DFT results

When HfPdAgSi2 (hafnium palladium silver silicide) in I-4m2 is calculated with GGA-PBEsol, the enthalpy of formation is -0.47 eV per atom.
When Cs2Na2Mg4As3P in I4mm (under 8 GPa pressure) is calculated with r²SCAN, the cell volume per atom is 23.1 A^3/atom.
When Ru4Zn2GaGe (ruthenium zinc gallium germanide) in P4/mmm is calculated with SevenNet-l3i5 (machine-learned potential), the elastic constant C44 is 48.12 GPa, the polycrystalline Poisson's ratio ν (Hill average) is 0.388, the longitudinal acoustic velocity (polycrystalline average) is 4.965 km/s, the polycrystalline transverse sound velocity is 2.125 km/s and the elastic Debye temperature θD is 297.0 K.
We ran PET-OMat-S (machine-learned potential) on Mg3HgS4 (magnesium mercury sulfide) in Cmmm (remark: without LO-TO splitting) and found that its ω_max(Γ) is 302 cm⁻¹.
When MgCd4SeS4 in I-4 is calculated with vdW-DF3-opt2, the formation energy referenced to the I-4 phases of MgCd4S5 and MgCd4Se5 is -2.848 meV/atom.
When ScInN2 in P-4m2 (+1.5% uniaxial strain along [001], other dimensions held) is calculated with HSE, the calculated electronic band gap is 2.22 eV.
We ran r²SCAN on Sn2GeSe3 in P3m1 (+1.6% equibiaxial strain in (11-20)) and found that its strain energy Es is 2.561 meV/atom and its average of the two in-plane principal stresses (tension taken as positive) is 0.940 GPa.
We ran MACE-MPA-0 (machine-learned potential) on LiTiPtTl in F-43m and found that its longitudinal acoustic velocity (polycrystalline average) is 4.230 km/s, its polycrystalline transverse sound velocity is 2.084 km/s and its elastic Debye temperature θD is 274.2 K.
When Sc3InN4 (scandium indium nitride) in Pm-3m (under uniaxial strain of -3% in the [111] direction) is calculated with r²SCAN, the cell volume per atom is 11.6 A^3/atom.
When SrGeF in R-3m is calculated with GGA-PBEsol, the bulk modulus K is 59 GPa.
We ran r²SCAN on Sc2AsSe in P63/mmc and found that its room-temperature resistivity is 26.6 μΩ-cm.
When the Rh-Zn-Cu compound RhZnCu4 in F-43m is calculated with r²SCAN, the density of states N(E) averaged over approximately EF ± 0.2 eV is 0.443 states/eV per atom, the Drude plasma energy ħω_p averaged over directions is 5.083 eV and the product of resistivity and electron mean free path, averaged over directions is 10.47 10⁻¹⁶ Ω m².
When LaCoRh in Imma (on the lattice of LaIrRh) is calculated with GGA-PBEsol, the density of states N(E) averaged over approximately EF ± 0.2 eV is 1.104 states/eV per atom, the spin polarization ratio near the Fermi energy is -46.02 % and the highest spin moment of any atom is 1.043 Bohr magnetons.
We ran HSE on MgAl2Se4 (magnesium aluminum selenide) in I-4 and found that its bulk modulus K is 36 GPa.
We ran HSE06+D3(BJ) on TiPt2Se6 (titanium platinum selenide) in P-3m1 (under 4 GPa pressure) and found that its density of states N(E) averaged over approximately EF ± 0.2 eV is 0.156 states/eV per atom.
We ran GGA-PBEsol on SiGe in R-3m (+1% equibiaxial strain in (11-20)) (remark: without LO-TO splitting) and found that its ω_max(Γ) is 476 cm⁻¹. Experimentally, Si0.5Ge0.5 (diamond-type random alloy, Fd-3m) has a highest zone-centre phonon of 490 cm⁻¹ (film, 300 K, Raman scattering).